## YScO3 in P63/mmc
DFT (PBE) results
calculated minimum direct energy gap: 3.273 eV

## ZnSiAs2 in I-42d, lattice fixed to that of CdSiAs2
HSE06@PBE results
calculated minimum direct energy gap: 0.999 eV
experiment: unstrained ZnSiAs2 (chalcopyrite, I-42d): smallest direct gap = 2.13 eV (298 K)

## Mg5ZnS6 in C2/m
HSE06@PBE results
calculated minimum direct energy gap: 3.257 eV

## TiGe in F-43m
PBEsol0 results
calculated minimum direct energy gap: 1.245 eV

## W3MoS8 in P-6m2, applied [0001]–[11-20] shear of +3.6%
rVV10 results
calculated minimum direct energy gap: 1.359 eV
experiment: Mo0.25W0.75S2 (alloy, P63/mmc): optical gap = 1.9 eV (1 layer, reflectance contrast at room temperature)

## CdHg2SeTe2 in P3m1, applied [1-100]–[11-20] shear of +5.4%
hybrid DFT (HSE06) results
remark: doubtful: the gap is so narrow that the bands may be crossed or inverted
calculated minimum direct energy gap: 0.176 eV

## TaNb2VO10 in Pm, at a pressure of 6 GPa
DFT-LDA results
calculated minimum direct energy gap: 1.342 eV

## Pb6S5Se in C2/m, at a pressure of 4 GPa
DFT (PBE) results
calculated minimum direct energy gap: 0.183 eV

## Pb2SSe, sheet, uniaxial ε = +1% along the shortest lattice translation
DFT (PBEsol) results
calculated minimum direct energy gap: 1.245 eV

## ZnSnO3 in R3c, +3% biaxial strain in the (0001) plane
DFT-LDA results
calculated minimum direct energy gap: 0.781 eV
experiment: unstrained ZnSnO3 (R3c): band gap = 3.4 eV

## CsMgBr3 in P63/mmc
HSE06@PBE results
calculated minimum direct energy gap: 5.191 eV

## monoclinic Ba2BiTaO6
DFT-LDA results
calculated minimum direct energy gap: 2.368 eV
experiment: Ba2BiTaO6 (R-3): band gap = 3.2 eV (film, 40 nm, optical absorption)

## Pb2SeTe in P3m1
DFT (PBE) results
calculated minimum direct energy gap: 1.118 eV
experiment: PbSe0.5Te0.5 (alloy, Fm-3m): band gap = 0.3 eV (300 K, optical gap)

## CaCdF2I2 in R-3m
DFT (r2SCAN) results
calculated minimum direct energy gap: 3.287 eV

## cubic SrF2 in Fm-3m, +1.2% biaxial strain parallel to (110)
HSE06@PBE results
calculated minimum direct energy gap: 9.079 eV

## SnSiO4 in P2, +1% biaxial strain in the (001) plane
DFT (PBE) results
calculated minimum direct energy gap: 2.643 eV